Calculated properties

Calculations on TaNbN2F2 (space group Pmm2, no. 25) with r²SCAN yield a V/N of 13.1 Å³ per atom.
With GGA-PBEsol, we obtain for Zr4Nb5Al3 (space group Amm2, no. 38) a V/N of 18.8 Å³ per atom.
Calculations on Y2Co3Al9 (space group Cmcm, no. 63) with r²SCAN yield a V/N of 15.5 Å³ per atom. As measured, it has a volume of 15.83 Å³/atom (diffraction).
Calculations on BaCdIn2Pb (space group I4mm, no. 107) with r²SCAN yield a V/N of 31.1 Å³ per atom.
With r²SCAN, we obtain for Li2Si3B2O10 (space group C2, no. 5) a V/N of 10.1 Å³ per atom.
With r2SCAN+rVV10, we obtain for delta-tripotassium hexafluoroaluminate a V/N of 15.3 Å³ per atom.
With r²SCAN, we obtain for 6H-BaGeO3 (space group P63/mmc) a V/N of 12.4 Å³ per atom.
Calculations on NbSCl (space group R3m) with vdW-DF-cx yield a V/N of 19.0 Å³ per atom.
With GGA-PBEsol, we obtain for LiSrBi2Br (space group P4/nmm, no. 129) a V/N of 28.4 Å³ per atom.
With r²SCAN, we obtain for KAu4In6 (space group P-6m2, no. 187) a V/N of 23.3 Å³ per atom. As measured, KAu4In6 (P-6m2) has a volume of 22.70 Å³/atom (293 K, diffraction).
Calculations on K3Pd4Ag11 (space group P6/mmm) with r²SCAN yield a V/N of 20.9 Å³ per atom.
Calculations on NaAlSi (space group P4/nmm, no. 129) with r²SCAN yield a V/N of 20.6 Å³ per atom. In the lab, NaAlSi (P4/nmm) shows a volume of 21.03 Å³/atom (diffraction).
Calculations on SrMg2Pt3 (space group P6/mmm, no. 191) with GGA-PBEsol yield a V/N of 19.1 Å³ per atom.
With GGA-PBEsol, we obtain for Pd2CuBe (space group Fm-3m) a V/N of 12.1 Å³ per atom.
Calculations on Nd2TiO2Se3 (space group C2/m) with r²SCAN yield a V/N of 21.3 Å³ per atom.
With HSE, we obtain for SrGa4As4 (space group P-3m1, no. 164) a V/N of 23.9 Å³ per atom.
With r2SCAN+rVV10, we obtain for RbCl3 (space group P2_12_12_1, no. 19) a V/N of 29.4 Å³ per atom.
Calculations on Ba3Au (space group Cmcm, no. 63) with GGA-PBEsol yield a V/N of 44.5 Å³ per atom.
Calculations on BaHo2S4 (space group Pnma, no. 62) with r2SCAN+rVV10 yield a V/N of 25.1 Å³ per atom.
Calculations on B2 LaMg (space group Pm-3m) with r²SCAN yield a V/N of 31.5 Å³ per atom. Experiment gives it a volume of 31.05 Å³/atom (diffraction).
Calculations on BaZn2Ge2 (space group I4/mmm, no. 139) with r²SCAN yield a V/N of 21.6 Å³ per atom.
With r2SCAN+rVV10, we obtain for Sn3As4 (space group R-3m, no. 166) a V/N of 23.7 Å³ per atom.
Calculations on RbZn2Sb2 (space group I4/mmm, no. 139) with r2SCAN+rVV10 yield a V/N of 28.2 Å³ per atom.
With GGA-PBEsol, we obtain for CaCu2Si (space group P6_3/mmc, no. 194) a V/N of 17.4 Å³ per atom.